Within PBE, LaSi2NbO8 (I-4m2) is found to have a bulk modulus B of 168 GPa.

Within PBEsol, AlIn3N2As2 (Pm) is found to have a D(E) averaged from about 0.2 eV below to about 0.2 eV above E_F of 0.124 states/eV per atom.

A 2D sheet of VSnSe4 (uniaxial strain ε_xx = -1%, x ∥ shortest lattice vector) was studied in LDA, where its net spin moment equals 0.00 μB/atom.

In the lab, SrTiO3 (Pm-3m) shows an electron mass of 1.5 mₑ (a cyclotron mass, at a low temperature, by quantum oscillations, on electron-doped single crystals). Within PBEsol, tausonite (strontium titanate) is found to have a conduction-band effective mass of 0.55 mₑ.

Within PBEsol, Na4SeSO8 (F222) (uniaxial [100] strain of -1.2%) (remark: doubtful) is found to have a harmonic mean of the directional hole effective masses of 5.071 mₑ.

Mn3AlC (Pm-3m) (spin-restricted) was studied in rSCAN (remark: doubtful: it includes the strain energy of another functional's geometry), where its ΔE vs. FM start equals 396.7 meV per Mn atom.

Within PBE, In7AlAs8 (P-42m) is found to have a cell volume per atom of 28.8 Å³ per atom.

Ba2SbVO6 (P4/mmm) was studied in LDA (remark: doubtful: it includes the strain energy of another functional's geometry), where its E_f equals -2.68 eV atom⁻¹.

D022 titanium trialuminide was studied in PBEsol (remark: without LO-TO splitting), where its highest optical phonon frequency at Γ equals 350 cm⁻¹.

Within HSE06, a sheet of YSbTe2Se (remark: doubtful) is found to have an electron affinity (EA) of 4.79 eV.

AuAgGa4 (Pmn2_1) (+1.6% (010) biaxial strain, out-of-plane dimension fixed) was studied in PBEsol, where its ⟨d_NN⟩ equals 2.675 Å, its minimum first-shell distance around Au equals 2.614 Å and its maximum first-shell Au–neighbour separation r_max equals 2.967 Å.

Within CHGNet 0.3.0 (machine-learned potential), ZrNbCN (P4/mmm) (-1.5% [001] uniaxial strain, lateral dimensions fixed) is found to have a frequency of the lowest Γ-point optical mode (negative values denote imaginary frequencies) of 116.0 cm⁻¹.